Task: estimate the r²SCAN result for scheelite-type ZnSrF4.
Answer: V/N 14.4 Å³/atom
Measurements on it find a volume of 14.42 Å³/atom (diffraction).

Task: estimate the HSE result for Au3La3Sb4 (I-43d).
Answer: calculated E_g 0.91 eV
Experimentally, it has a band gap of 0.15 eV (polycrystal, optical reflectivity).

Q: What does r²SCAN give for a (331)-oriented VLi6O5Cl surface (F-43m)?
A: The specific surface energy is 0.67 J/m2.

Task: estimate the r²SCAN result for a (100)-oriented CaKSF surface (Pnma).
Answer: specific surface energy 0.42 J/m2